DFT results

DFT (PBEsol) run on Li3Mn3SbO8 [C2/m, #12] finished: net magnetic moment = 0.20 μB/atom
r2SCAN meta-GGA run on PtSe2, two-dimensional (2D) nanosheet finished: lattice constant a = 3.704 Å, mean distance to the nearest neighbour = 2.512 Å, height between the outermost atoms = 2.637 Å, shortest distance from Se to its first shell of neighbours = 2.512 Å, longest distance from Se to its first shell of neighbours = 2.512 Å
DFT (PBEsol) run on HgZnSSe [Pmm2, #25] finished: bulk modulus = 63 GPa
optB88-vdW run on Zn7S4Se3 [R3m] finished: theoretical smallest direct gap = 1.282 eV
DFT (PBEsol) run on Ga8P3NAs4 [R3m, #160] finished: volume = 20.1 Å³/atom
DFT (PBE) run on LaYAl2O6 [P4/mmm, #123] finished: lattice constant a = 3.763 Å, lattice constant c = 7.524 Å, density = 5.888 g/cm³, mean distance to the nearest neighbour = 2.026 Å
HSE06+D3(BJ) run on Rb2Cs2Se3S3 [Cm, #8] finished: theoretical smallest direct gap = 2.050 eV
EAM (force field) run on awaruite (Ni3Fe), pressure: 5 GPa finished: lowest optical phonon at the zone centre (negative if imaginary) = 302.3 cm⁻¹
DFT-LDA run on Sn3SiC2 [P3m1] finished: volume = 18.4 Å³/atom
DFT (PBE) run on WTiO4 [I-4m2], +3% biaxial strain in the (001) plane finished: volume = 11.7 Å³/atom
DFT (PBEsol) run on MnTe [P6_3/mmc, #194] finished: volume = 21.5 Å³/atom; vs experiment: volume 24.89 Å³/atom (diffraction)
DFT (PBEsol) run on O3-LiNiO2, biaxially strained by +1.2% in the (0001) plane finished: strain normal to the (0001) plane = -0.841 %
SevenNet-l3i5 (machine-learned potential) run on ordered Hf0.4Zr0.6O2 [C2/m, #12] (remark: without LO-TO splitting) finished: highest zone-center phonon frequency = 628 cm-1
DFT (PBE) run on AuAgCo2In2 [P-6m2, #187] (remark: not the ground state) finished: spin polarisation near the Fermi level = -61.17 %, largest spin moment on one atom = 1.470 μB
DFT (PBEsol) run on ordered Mo0.5W0.5Se3 [P4mm, #99] finished: volume = 33.0 Å³/atom
PBE+D3(BJ) run on ordered InSe0.5S0.5 [P3m1, #156] finished: volume = 27.6 Å³/atom
DFT (PBEsol) run on MgZn2S3 [Pmm2, #25] finished: theoretical band gap = 2.19 eV
DFT (PBE) run on CsLiTa2O6 [Amm2, #38] finished: volume = 13.7 Å³/atom
DFT (PBEsol) run on Sr2TiPbO6 [P4/mmm, #123] finished: formation energy = -2.38 eV/atom
DFT-LDA run on NaCuSe [P4/nmm, #129] finished: lowest optical phonon at the zone centre (negative if imaginary) = 50.58 cm⁻¹
vdW-DF-cx run on Au2BiScO4 [P-3m1, #164] finished: hole mass (harmonic mean over directions) = 1.351 m_e
PBE0@PBE run on GaN, sheet finished: theoretical band gap = 4.34 eV
DFT-LDA run on CrGe2S3 [Immm, #71], under uniaxial strain of +2.4% in the [001] direction, other dimensions fixed finished: theoretical band gap = 0.00 eV
DFT (PBEsol) run on CsCu2Br3 [Cmcm, #63] (remark: without LO-TO splitting) finished: highest zone-center phonon frequency = 189 cm-1